First-principles data

Formula & Space group & Case & Method & Remark & Result & lab value \\
\hline
HgZn3Se2Te2 & R3m, #160 & - & Stillinger-Weber (force field) & - & mean atomic volume 27 Å³/atom & - \\
AuInO2 & R-3m & - & DFT (r2SCAN) & without LO-TO splitting & highest Γ-point phonon frequency 642 cm⁻¹ & - \\
HfWSe4 & C2/m & - & DFT (LDA) & - & electronic density of states near the Fermi level (within about 0.2 eV) 0.560 states/eV per atom & - \\
RhPdZnAl & P4mm, #99 & - & DFT (LDA) & - & electronic density of states near the Fermi level (within about 0.2 eV) 0.291 states/eV per atom; mean magnitude of the group velocity on the Fermi surface 6.107 10⁵ m/s & - \\
Zr6WPt & I4/mmm, #139 & -0.8% axial strain in the [110] direction & hybrid DFT (HSE06) & without LO-TO splitting & highest Γ-point phonon frequency 210 cm⁻¹ & - \\
BaAuZn2 & R-3m & - & MACE-MPA-0 (machine-learned potential) & without LO-TO splitting & highest Γ-point phonon frequency 143 cm⁻¹ & - \\
VNO2F6 & Cmmm & - & HSE06+D3(BJ) & - & formation energy per atom -1.9 eV/atom & - \\
Cu2CdGeS3Se & Cm, #8 & - & SevenNet-0 (machine-learned potential) & - & formation energy per atom -0.4 eV/atom & - \\
BaPtZnAl2 & I4mm, #107 & - & r²SCAN-L & - & calculated band gap 0.0 eV & - \\
AsVO4 & I4_1/amd, #141 & - & DFT-PBEsol & - & mean atomic volume 12 Å³/atom & - \\
HfTeH2 & R3m, #160 & - & HSE12s & - & effective mass of electrons 0.27 m_0 & - \\
Rb4CsH5 & R-3m, #166 & - & DFT (r2SCAN) & doubtful & directionally averaged hole effective mass (harmonic mean) 0.919 m_0 & - \\
Sc2FeRuIn2 & Amm2, #38 & +3.6% axial strain in the [100] direction & DFT (r2SCAN) & - & mean atomic volume 18 Å³/atom & - \\
InAl7As5Sb3 & R3m, #160 & - & DFT (r2SCAN) & - & formation energy per atom -0.4 eV/atom & - \\
Mg2ScAl & P4/mmm, #123 & - & DFT (LDA) & - & lowest optical phonon frequency at Γ (imaginary shown as negative) 198.5 cm⁻¹ & - \\
In2AlGaP3As & Cm, #8 & - & GFN1-xTB (tight binding) & - & mean atomic volume 24 Å³/atom & - \\
La6MoO12 & R-3, #148 & at 6 GPa & HSEsol & - & calculated minimum direct energy gap 3.676 eV & - \\
SrLaSi4 & I-4m2, #119 & - & DFT (r2SCAN) & - & a 4.449 Å; length of lattice vector c 13.59 Å; mass density 4.185 g/cc; average nearest-neighbor distance 2.600 Å & - \\
SnHgSe2 & P6_3mc, #186 & - & sX-LDA & - & effective mass of electrons 0.56 m_0 & - \\
InGa4As2Sb3 & R3m, #160 & +1.5% axial strain in the [0001] direction & rev-vdW-DF2 & - & electronic density of states near the Fermi level (within about 0.2 eV) 0.030 states/eV per atom & - \\
BaCdO2 & R-3m & - & WC & doubtful: it includes the strain energy of another functional's geometry & formation energy per atom -1.7 eV/atom & - \\
SrRhNi & Imma, #74 & - & hybrid DFT (HSE06) & without LO-TO splitting & highest Γ-point phonon frequency 202 cm⁻¹ & - \\
VNb5N6 & R32, #155 & - & SCAN & - & calculated band gap 0.0 eV & - \\
alpha-Ge3N4 & - & +2.4% axial strain in the [11-20] direction & DFT-PBEsol & - & εs 10 & Ge3N4 (amorphous): static permittivity = 8 (CVD film) \\
WAu2Ag & P4/mmm & - & AM05 & - & formation energy per atom 0.2 eV/atom & - \\
CaLaPdZn & F-43m, #216 & - & DFT (r2SCAN) & - & mean atomic volume 24 Å³/atom & - \\
V3B4 & Immm, #71 & - & PET-OMAD-S (machine-learned potential) & without LO-TO splitting & highest Γ-point phonon frequency 892 cm⁻¹ & - \\
Ca3CoO6 & C2/m & - & DFT (r2SCAN) & - & electronic density of states near the Fermi level (within about 0.2 eV) 0.519 states/eV per atom; degree of spin polarisation around EF -99.98 %; max. atomic spin moment ms 1.716 μB & - \\
CaAg2Sn3 & P6/mmm & - & MS-PBEl & - & mean atomic volume 26 Å³/atom & - \\
alpha-B6O & - & - & optPBE-vdW & - & mean atomic volume 7 Å³/atom & volume = 7.37 Å³/atom (diffraction) \\
KSrIrH6 & F-43m, #216 & - & DFT (r2SCAN) & - & mass density 4.655 g/cc; average nearest-neighbor distance 1.914 Å; a 7.740 Å; average K-site bond length (12 nearest neighbors) 2.749 Å & - \\
K3ScCl6 & R-3, #148 & - & DFT-PBEsol & - & elastic stiffness coefficient c33 21.89 GPa; elastic stiffness coefficient c44 6.67 GPa; νH 0.327; polycrystalline longitudinal sound velocity 3.519 km s⁻¹; S-wave velocity of the polycrystalline material 1.784 km s⁻¹; θD from elastic constants 192.0 K & - \\